PBEsol gives NbHfN2 [C2/m] (R-3m atomic arrangement) a volume of 10.9 Å³ per atom.
PBEsol gives BiBa4Sb [I4mm] ((001) biaxial strain, ε = -1%) a volume of 41.3 Å³ per atom.
LDA predicts that AgSnF6 [P-1] (+1.5% biaxial strain in the (001) plane) has a volume of 13.6 Å³ per atom. In experiments on unstrained AgSnF6 (P-1), the volume is 14.73 Å³/atom (diffraction).
PET-OMat-S (machine-learned potential) predicts that alpha-tin(II) pyrophosphate ((001) biaxial strain, ε = -1.5%) has a volume of 15.8 Å³ per atom. In the lab, unstrained Sn2P2O7 (P-1) shows a volume of 15.01 Å³/atom (93 K, diffraction).
rev-vdW-DF2 predicts that TiWO4 [I-4m2] has a volume of 11.0 Å³ per atom.
EAM (force field) gives Cu2Pt3Co3 [R3m] a volume of 12.8 Å³ per atom.
MACE-MPA-0 (machine-learned potential) gives LaKTe2 [R-3m] (ε_[1-100] = +2%, uniaxial) a volume of 40.4 Å³ per atom. As measured, unstrained LaKTe2 (R-3m) has a volume of 38.36 Å³/atom (diffraction).
GFN1-xTB (tight binding) gives V2Ti4HfN7 [R3m] ((0001) biaxial strain, ε = -2.25%) (remark: doubtful: it relaxed to a cell whose proportions differ from the given one's by over 8%) a volume of 8.5 Å³ per atom.
PET-OMat-S+D3(BJ) (machine-learned potential) gives Mo2W2SeS7 [Cm] ((100) biaxial strain, ε = +2%) a volume of 18.4 Å³ per atom.
r2SCAN predicts that In3BN4 [P3m1] has a volume of 13.3 Å³ per atom.
EAM (force field) gives Pt2Co3Fe3 [Pmmm] a volume of 11.9 Å³ per atom.
PET-OMAD-S (machine-learned potential) predicts that Ga3In5Te8 [C2] ((100) biaxial strain, ε = -0.8%) has a volume of 29.1 Å³ per atom.
MACE-MPA-0+D3(BJ) (machine-learned potential) predicts that Hf3Zr3Ge2O16 [C2] has a volume of 11.0 Å³ per atom.
PET-OMat-S (machine-learned potential) gives GeSiN2O [Cm] ((001) biaxial strain, ε = +3%) a volume of 13.7 Å³ per atom.
LDA+U predicts that anatase TiO2 [I41/amd] has a volume of 11.4 Å³ per atom. In the lab, it shows a volume of 11.37 Å³/atom (298 K, diffraction).
PBE gives AlCuAgNi [F-43m] a volume of 13.7 Å³ per atom.
PET-OMAD-S (machine-learned potential) gives NbO2 (niobium dioxide) [C2/m] ((001) biaxial strain, ε = +0.75%) a volume of 13.4 Å³ per atom. Experiment gives unstrained NbO2 (I41/a) a volume of 11.72 Å³/atom (diffraction).
PET-OMAD-S (machine-learned potential) predicts that Cd8STe7 [Pmmm] has a volume of 26.1 Å³ per atom.
PBE gives BAlPSb [Pmm2] a volume of 19.4 Å³ per atom.
PBEsol gives NbTiN2 [P-6m2] (P = 2 GPa) a volume of 9.8 Å³ per atom.
PET-OMat-S+D3(BJ) (machine-learned potential) predicts that WMoS3Se [P3m1] (+1.5% uniaxial strain along [1-100]) has a volume of 18.3 Å³ per atom.
LDA predicts that InScY2N4 [C2/m] (ε_[001] = +1.2%, uniaxial) has a volume of 12.8 Å³ per atom.
SevenNet-0 (machine-learned potential) predicts that In2Ca2O5 [Ima2] has a volume of 14.6 Å³ per atom.
PBEsol gives Ni2Si (dinickel silicide) [P-62m] a volume of 10.7 Å³ per atom. In experiments on Ni2Si (P63/mmc), the volume is 10.22 Å³/atom (diffraction).